Simulation summary

According to GGA-PBEsol, macedonite (PbTiO3) ((001)-plane biaxial strain: +1.6%) has an elastic constant C33 of 74.02 GPa, an elastic constant C44 of 36.74 GPa, an energy relative to the unstrained cell of 2.745 meV/atom, a Poisson's ratio (Hill average) of 0.283, a longitudinal speed of sound in a polycrystal of 4.439 km/s and a transverse speed of sound in a polycrystal of 2.440 km/s. When unstrained PbTiO3 (P4mm) is measured, the C33 is 60 GPa (single crystal, Brillouin scattering). When unstrained PbTiO3 (tetragonal perovskite, P4mm) is measured, the Poisson's ratio is 0.2. When unstrained PbTiO3 (tetragonal, P4mm) is measured, the C44 is 69 GPa.
According to GGA-PBE, Be (space group P63/mmc) (under 6 GPa pressure) has an elastic constant C33 of 423.4 GPa, an elastic constant C44 of 177.1 GPa, a Poisson's ratio (Hill average) of 0.077, a longitudinal speed of sound in a polycrystal of 13.70 km/s, a transverse speed of sound in a polycrystal of 9.275 km/s and an elastic Debye temperature of 1535 K. As measured, Be (P63/mmc) at ambient pressure has a C33 of 336.4 GPa (single crystal, 298 K, adiabatic), a Poisson's ratio of 0.05 (isotropic), a longitudinal speed of sound of 12.89 km/s (293 K) and a transverse speed of sound of 8880 m/s (293 K). As measured, Be (hcp, P63/mmc) at ambient pressure has a C44 of 163 GPa (298 K) and a Debye temperature of 1000 K (moderate-temperature value).
According to GGA-PBEsol, In3P2As (space group I-4m2) has an elastic constant C33 of 88.83 GPa, an elastic constant C44 of 40.28 GPa, a Poisson's ratio (Hill average) of 0.292, a Vickers hardness (empirical estimate) of 4.581 GPa, a longitudinal speed of sound in a polycrystal of 4.516 km/s and a transverse speed of sound in a polycrystal of 2.447 km/s.
According to GGA-PBEsol, wurtzite SiC ((0001)-plane biaxial strain: +1%) has an elastic constant C33 of 525.8 GPa, an elastic constant C44 of 150.0 GPa, an energy relative to the unstrained cell of 3.638 meV/atom, a mean in-plane stress, positive in tension of 5.788 GPa, a Poisson's ratio (Hill average) of 0.162 and a longitudinal speed of sound in a polycrystal of 11.92 km/s. As measured, unstrained SiC (phase not stated) has a Poisson's ratio of 0.17 (single crystal) and a longitudinal speed of sound of 12200 m/s (ceramic, density 3.1 g/cm3, acoustic microscopy pulse echo).
According to GGA-PBEsol, Sc3AlN4 (space group I4/mmm) ((001)-plane biaxial strain: -1%) has an elastic constant C33 of 416.7 GPa, an elastic constant C44 of 182.0 GPa, an energy relative to the unstrained cell of 3.229 meV/atom, a mean in-plane stress, positive in tension of -4.776 GPa, a Poisson's ratio (Hill average) of 0.202 and a longitudinal speed of sound in a polycrystal of 10.31 km/s.
According to GGA-PBEsol, Ta2MoN3 (space group P-62m) has an elastic constant C33 of 650.1 GPa, an elastic constant C44 of 163.6 GPa, a Drude plasma energy (mean over directions) of 4.426 eV, a Drude plasma energy (in the basal plane) of 3.741 eV, a Drude plasma energy (along c) of 5.548 eV and a resistivity times mean free path, ρλ (mean over directions) of 10.23 10⁻¹⁶ Ω m².
According to GGA-PBEsol, KBiS2 (space group R-3m) has an elastic constant C33 of 64.50 GPa, an elastic constant C44 of 26.67 GPa, a Poisson's ratio (Hill average) of 0.254, a longitudinal speed of sound in a polycrystal of 3.908 km/s, a transverse speed of sound in a polycrystal of 2.244 km/s and an elastic Debye temperature of 248.6 K.
At the GGA-PBEsol level, LiAsF6 (space group R-3) shows an elastic constant C33 of 56.86 GPa, an elastic constant C44 of 20.91 GPa, a Poisson's ratio (Hill average) of 0.136, a longitudinal speed of sound in a polycrystal of 3.509 km/s, a transverse speed of sound in a polycrystal of 2.277 km/s and an elastic Debye temperature of 325.2 K.
At the GGA-PBEsol level, AlBP2 (space group R3m) shows an elastic constant C33 of 282.6 GPa, an elastic constant C44 of 61.07 GPa, a Poisson's ratio (Hill average) of 0.227, a Vickers hardness (empirical estimate) of 10.90 GPa, a longitudinal speed of sound in a polycrystal of 8.835 km/s and a transverse speed of sound in a polycrystal of 5.250 km/s.
According to GGA-PBEsol, GaAlN2 (space group R-3m) (+1.6% uniaxial strain along [0001]) has an elastic constant C33 of 574.0 GPa, an elastic constant C44 of 133.5 GPa, an energy relative to the unstrained cell of 3.935 meV/atom, a uniaxial stress, positive in tension of 9.034 GPa, a Poisson's ratio (Hill average) of 0.208 and a longitudinal speed of sound in a polycrystal of 8.953 km/s.
According to GGA-PBEsol, Ge3Si5 (space group P-4m2) has an elastic constant C33 of 142.4 GPa, an elastic constant C44 of 70.87 GPa, a Poisson's ratio (Hill average) of 0.218, a Vickers hardness (empirical estimate) of 8.848 GPa, a longitudinal speed of sound in a polycrystal of 6.766 km/s and a transverse speed of sound in a polycrystal of 4.062 km/s.
According to GGA-PBEsol, W2RhAl5 (space group P4/mmm) has an elastic constant C33 of 269.7 GPa, an elastic constant C44 of 95.83 GPa, a Poisson's ratio (Hill average) of 0.308, a longitudinal speed of sound in a polycrystal of 5.670 km/s, a transverse speed of sound in a polycrystal of 2.987 km/s and an elastic Debye temperature of 405.4 K.
According to GGA-PBEsol, AlB2-type TiB2 has an elastic constant C33 of 476.4 GPa, an elastic constant C44 of 274.3 GPa, a Poisson's ratio (Hill average) of 0.119, a longitudinal speed of sound in a polycrystal of 11.68 km/s, a transverse speed of sound in a polycrystal of 7.681 km/s and an elastic Debye temperature of 1233 K. When it is measured, the C33 is 440 GPa (hexagonal, single crystal, 298 K), the C44 is 262.6 GPa (single crystal, 300 K), the Poisson's ratio is 0.111 (single crystal, 300 K, rectangular parallelepiped resonance), the longitudinal speed of sound is 10850 m/s (ceramic, ultrasonic), the transverse speed of sound is 7.53 km/s (polycrystal, 293 K, evaluation of measured elastic moduli) and the Debye temperature is 1217 K (from elastic constants, resonant ultrasound spectroscopy).
According to GGA-PBEsol, 3R-CuAlO2 (under 2 GPa pressure) has an elastic constant C33 of 602.9 GPa, an elastic constant C44 of 36.96 GPa, a Poisson's ratio (Hill average) of 0.309, a longitudinal speed of sound in a polycrystal of 7.625 km/s, a transverse speed of sound in a polycrystal of 4.005 km/s and an elastic Debye temperature of 622.8 K.
According to GGA-PBEsol, InAlN2 (space group R-3m) ((0001)-plane biaxial strain: +2%) has an elastic constant C33 of 424.9 GPa, an elastic constant C44 of 115.5 GPa, an energy relative to the unstrained cell of 12.40 meV/atom, a mean in-plane stress, positive in tension of 9.291 GPa, a Poisson's ratio (Hill average) of 0.239 and a longitudinal speed of sound in a polycrystal of 7.243 km/s.
At the GGA-PBEsol level, BaHI (space group P4/nmm) shows an elastic constant C33 of 36.30 GPa, an elastic constant C44 of 18.87 GPa, a Poisson's ratio (Hill average) of 0.255, a longitudinal speed of sound in a polycrystal of 3.125 km/s, a transverse speed of sound in a polycrystal of 1.792 km/s and an elastic Debye temperature of 196.7 K.
At the GGA-PBEsol level, Sc2AlN3 (space group I4/mmm) (uniaxial strain ε = +3% along [001]) shows an elastic constant C33 of 294.2 GPa, an elastic constant C44 of 176.1 GPa, an energy relative to the unstrained cell of 8.653 meV/atom, a uniaxial stress, positive in tension of 8.688 GPa, a Poisson's ratio (Hill average) of 0.185 and a longitudinal speed of sound in a polycrystal of 9.939 km/s.
According to GGA-PBEsol, CaMg2SbAs (space group P-3m1) (2 + 2 superlattice) has an elastic constant C33 of 77.52 GPa, an elastic constant C44 of 35.44 GPa, a Poisson's ratio (Hill average) of 0.227, a longitudinal speed of sound in a polycrystal of 4.878 km/s, a transverse speed of sound in a polycrystal of 2.900 km/s and an elastic Debye temperature of 325.3 K.
At the GGA-PBEsol level, NaInSe2 (space group R-3m) shows an elastic constant C33 of 61.08 GPa, an elastic constant C44 of 22.59 GPa, a Poisson's ratio (Hill average) of 0.251, a longitudinal speed of sound in a polycrystal of 3.824 km/s, a transverse speed of sound in a polycrystal of 2.206 km/s and an elastic Debye temperature of 253.5 K.
According to r²SCAN, Nb4Ru2CN (space group P-3m1) has an elastic constant C33 of 457.3 GPa, an elastic constant C44 of 56.17 GPa, a Poisson's ratio (Hill average) of 0.355, a longitudinal speed of sound in a polycrystal of 6.338 km/s, a transverse speed of sound in a polycrystal of 3.001 km/s and an elastic Debye temperature of 419.7 K.
According to GGA-PBEsol, sederholmite (NiSe) has an elastic constant C33 of 204.8 GPa, an elastic constant C44 of 22.95 GPa, a Drude plasma energy (mean over directions) of 5.354 eV, a Drude plasma energy (in the basal plane) of 4.782 eV, a Drude plasma energy (along c) of 6.345 eV and a resistivity times mean free path, ρλ (mean over directions) of 8.418 10⁻¹⁶ Ω m².
According to LDA, MgCdSe2 (space group P-4m2) has an elastic constant C33 of 63.05 GPa, an elastic constant C44 of 21.30 GPa, a Poisson's ratio (Hill average) of 0.373, a longitudinal speed of sound in a polycrystal of 4.027 km/s, a transverse speed of sound in a polycrystal of 1.812 km/s and an elastic Debye temperature of 203.6 K.
According to r²SCAN, W3Re (space group P42/mmc) has an elastic constant C33 of 611.3 GPa, an elastic constant C44 of 107.9 GPa, a Poisson's ratio (Hill average) of 0.314, a longitudinal speed of sound in a polycrystal of 5.156 km/s, a transverse speed of sound in a polycrystal of 2.686 km/s and an elastic Debye temperature of 356.6 K. As measured, W0.75Re0.25 (alloy, A2 (bcc), Im-3m) has a Debye temperature of 351 K (calorimetric, low-temperature limit).
At the GGA-PBEsol level, hcp Y (space group P63/mmc) shows an elastic constant C33 of 85.08 GPa, an elastic constant C44 of 26.92 GPa, a Poisson's ratio (Hill average) of 0.236, a longitudinal speed of sound in a polycrystal of 4.076 km/s, a transverse speed of sound in a polycrystal of 2.394 km/s and an elastic Debye temperature of 251.1 K. As measured, Y (P63/mmc) has a C33 of 76.9 GPa (hexagonal, single crystal, 298 K, adiabatic), a C44 of 24.3 GPa (hexagonal, single crystal, 298 K), a Poisson's ratio of 0.243 (polycrystal, 295 K), a longitudinal speed of sound of 4280 m/s (α), a transverse speed of sound of 2420 m/s (α) and a Debye temperature of 244.4 K (α, calorimetric, value at 0 K).